Calculated properties

crystal, symmetry, case, functional, remark, result, lab value
Hf₃S₃Se₂Te, R3, "2D slab, 1L", HSE06+D3, -, mean distance to the closest neighbouring atom 2.601 Å; distance between the outermost atomic planes 3.246 Å; unit-cell parameter a 6.435 Å, -
SrAg₂Zn, R3m, "(112̄0) face, 6.8 Å thin film", DFT (r2SCAN), "doubtful: the cells may differ in a second way, such as a distortion that only some of them made, so their differences needn't come from the stated change", surface formation energy 0.75 J m⁻², -
Ru₂PtAl₃, Cmmm, "neutral N at an interstitial site, supercell size: 24 atoms", DFT (r2SCAN), -, electronic density of states near the Fermi level (within about 0.4 eV) 0.146 states/eV per atom, -
Rh₃Ni₂, I4/mmm, "neutral Ni-on-Rh antisite defect (next to 8 Ni and 4 Rh), Ni-rich limit, 25-atom supercell", DFT (r2SCAN), -, formation enthalpy -0.35 eV, -
BaCuZn2, R3m, "(11-20) surface, 4.3 Å film", DFT (r2SCAN), -, mean distance to the closest neighbouring atom 2.651 Å; slab thickness between the outermost nuclei 2.724 Å; minimum atomic pair distance r_min 2.432 Å, -
stannite Cu₂HgSiTe₄, I4̄2m, "Sb atom occupying a Cu lattice site, sublattice concentration 1/8", WC, -, computed energy separation between the highest filled and lowest empty states 0.000 eV, -
Ga2Te4Se, C2/m, -, HSE06+D3(BJ), doubtful: the cell and its end members may not have kept one structure, ΔH_mix relative to Ga₂Se₅ (C2/m) and Ga₂Te₅ (C2/m) 62.56 meV/atom, -
bcc molybdenum, -, "Ti at a substitutional site, sublattice concentration 1/32", DFT (r2SCAN), doubtful, ΔE_sub -0.94 eV, -
Mg₄LaY, F4̄3m, "Ca atom occupying an Y lattice site, sublattice concentration 1/8", rVV10, -, ΔE_sub -0.09 eV, -
Rh₂In₃, P3̄m1, "(0001) face, 16.4 Å thin film", DFT-PBEsol, -, electron work function 4.33 eV, -
In₂GaAl₃P₆, Pm, -, hybrid DFT (HSE06), -, computed largest energy gap near the Fermi level 2.201 eV; computed energy separation between the highest filled and lowest empty states 2.201 eV, -
CaPtP, P6₃/mmc, -, DFT (r2SCAN), -, electronic density of states near the Fermi level (within about 0.2 eV) 0.458 states/eV per atom, -
TiAl5, C2/m, "(010) surface, 8.5 Å film", hybrid DFT (HSE06), -, electronic density of states near the Fermi level (within about 0.2 eV) 0.361 states/eV per atom, -
Ti2Nb3N5, C2/m, "(100) surface, 10.2 Å film", hybrid DFT (HSE06), -, electronic density of states near the Fermi level (within about 0.2 eV) 0.318 states/eV per atom, -
copper indium disulfide, R3m, "(112̄0) face, 7.8 Å thin film", DFT (r2SCAN), -, mean distance to the closest neighbouring atom 2.309 Å; slab thickness between the outermost nuclei 6.329 Å; minimum atomic pair distance r_min 2.205 Å, -
Cs₄RuO₄, I4/m, "(001) face, 5.9 Å thin film", DFT (r2SCAN), not the ground state, IP 1.97 eV, -
dihafnium sulfide, P3̄m1, "W atom occupying a Hf lattice site, sublattice concentration 1/18", r2SCAN+SOC, doubtful: it includes the strain energy of another functional's geometry, ΔE_sub 2.89 eV, -
TaNi₃, P6₃/mmc, "(0001) face, 8.5 Å thin film", hybrid DFT (HSE06), -, electronic density of states near the Fermi level (within about 0.2 eV) 0.469 states/eV per atom, -
wurtz-stannite Ag₂CdSiS₄, -, "Sb atom occupying a Si lattice site, sublattice concentration 1/4", DFT (r2SCAN), -, net magnetic moment of the simulation cell (spin only) 1 μB; largest local magnetic moment (spin contribution) 0.227 μB, -
NiPtBi₂O₈, P2/m, "Zr atom occupying a Bi lattice site, sublattice concentration 1/4", TM, -, electronic density of states near the Fermi level (within about 0.4 eV) 0.289 states/eV per atom; spin polarisation near the Fermi level 15.17 %; net magnetic moment of the simulation cell (spin only) 3.002 μB; largest local magnetic moment (spin contribution) 1.174 μB, -
Mg₃RhCu₂, P4/mmm, "(110) face, 4.4 Å thin film", rev-vdW-DF2, -, electronic density of states near the Fermi level (within about 0.2 eV) 0.589 states/eV per atom, -
TiFeO4, I-4m2, "Os substituting for Fe, 1 in 5", rVV10, doubtful: it includes the strain energy of another functional's geometry, ΔE_sub 0.34 eV, -
YScCu2O4, P-3m1, "Cl substituting for O (site 2 of 2), 1 in 16", DFT (r2SCAN), -, net magnetic moment of the simulation cell (spin only) 1 μB; largest local magnetic moment (spin contribution) 0.157 μB, -
La₂CoPdC, P4/mmm, "neutral La vacancy defect, 30-atom supercell, elemental reference states", DFT-PBEsol, -, formation enthalpy 2.98 eV, -
ScRuNiZn, F4̄3m, -, r2SCAN+SOC, -, electronic density of states near the Fermi level (within about 0.4 eV) 0.647 states/eV per atom, -
Cs3VO2S2, Imm2, "(100) surface, 16.3 Å film", vdW-DF3-opt2, -, computed min. direct gap 2.167 eV, -
PtIn₅, P2₁/m, "(100) face, 4.2 Å thin film", DFT (r2SCAN), -, computed energy gap 0.00 eV, -
TaIrNiZn, I4̄m2, -, PET-OMat-S (machine-learned potential), -, G_Hill 75.42 GPa; VRH-averaged elastic modulus E 203.1 GPa; C11 259.1 GPa; C12 200.2 GPa; C13 184.4 GPa; C33 333.5 GPa, -
Ag2InGaSe2Te2, C2, "(100) surface, 6.2 Å film", r2SCAN+D4, "doubtful: the cells may differ in a second way, such as a distortion that only some of them made, so their differences needn't come from the stated change", electron affinity (EA) 4.37 eV, -
CuBS2, I-42d, "Au substituting for Cu, 1 in 8", hybrid DFT (HSE06), -, computed largest energy gap near the Fermi level 2.798 eV; computed energy separation between the highest filled and lowest empty states 2.798 eV, "CuBS2 (I-42d): optical gap 3.61 eV (at an unstated temperature, by diffuse reflectance, on a powder)"
ordered HgS₀.₆Se₀.₄, C2, "(100) face, 18.9 Å thin film", DFT-PBEsol, -, mean distance to the closest neighbouring atom 2.497 Å; slab thickness between the outermost nuclei 18.66 Å; minimum atomic pair distance r_min 2.321 Å, -
Nb₄VRu, P4/mmm, "(101) face, 9.0 Å thin film", BLYP, -, electron work function 3.30 eV, -